Computed values

As measured, Sb2SeTe2 (R-3m) has a = 4.178, c = 29.896 Å (rhombohedral tetradymite, 300 K, hexagonal setting, powder XRD). At the rev-vdW-DF2 level, tetradymite-type Sb2SeTe2 shows a lattice parameter a of 4.229 Å, a c-axis length of 29.85 Å, a ρ_calc of 6.225 g cm⁻³ and an average distance from each atom to its closest neighbor of 3.011 Å.
According to HSE06@PBE, a nanosheet of WSeTe (+1% biaxial strain in its plane) has a theoretical lowest direct bandgap of 1.677 eV.
According to GW (G0W0@PBE), Al2PSb (R3m) has a theoretical lowest direct bandgap of 1.141 eV.
At the PET-OMat-S+D3(BJ) (machine-learned potential) level, GeSi2O6 (C222) (-0.5% biaxial strain in the (001) plane) shows a ΔE vs. the undeformed cell of 0.248 meV per atom and an average in-plane stress (tensile positive) of -0.527 GPa.